{"compound": "Sr₂PdO₃(001)", "space_group": "Immm", "system": "19.1 Å film", "method": "DFT (r2SCAN)", "mean distance to the nearest neighbour [Å]": 2.184, "distance between the film's outermost nuclei [Å]": 16.92, "shortest distance between two atoms [Å]": 2.003}
{"compound": "gallium monophosphide", "system": "(11-20) slab, about 8 Å thick, with N for the outermost P", "method": "DFT-PBEsol", "ionization potential [eV]": 5.16}
{"compound": "TlI", "space_group": "Cmcm", "system": "sheet, 1 layer", "lab value": "TlI (Cmcm): electron affinity = 3 eV (p-type)", "method": "HSE06@PBE", "electron affinity [eV]": 2.23}
{"compound": "GaAlO3", "space_group": "R3m", "system": "sheet, 1 layer", "method": "DFT (LDA)", "remark": "doubtful", "electron affinity [eV]": 7.23}
{"compound": "ordered W₀.₅Mo₀.₅(010)", "space_group": "Pmm2", "system": "6.7 Å film", "method": "DFT-PBEsol", "mean distance to the nearest neighbour [Å]": 2.658, "distance between the film's outermost nuclei [Å]": 4.318, "shortest distance between two atoms [Å]": 2.649}
{"compound": "ordered Sn₀.₂₅Ge₀.₇₅Se", "space_group": "Pm", "system": "neutral vacant germanium site (site 1 of 3), 32-atom cell", "method": "rev-vdW-DF2", "mean outward shift of the defect site's first shell of neighbours [Å]": 0.000, "largest shift of a host atom [Å]": 0.254}
{"compound": "ZrSnO₄", "space_group": "I4₁/amd", "method": "DFT-PBE", "lattice constant a [Å]": 6.861, "lattice constant c [Å]": 6.890, "density [g/cm³]": 5.610, "mean distance to the nearest neighbour [Å]": 1.988, "mean distance from Sn to its 4 nearest neighbours [Å]": 1.959}
{"compound": "barium yttrium ruthenium oxide", "space_group": "Fm-3m", "lab value": "ordered moment = 2.11 μB (powder, for Ru, 4.2 K, neutron diffraction)", "method": "DFT-PBEsol", "remark": "doubtful: the moment doesn't fit the electron count, so bands are partly filled on this k-mesh", "largest spin moment on one atom [μB]": 1.814}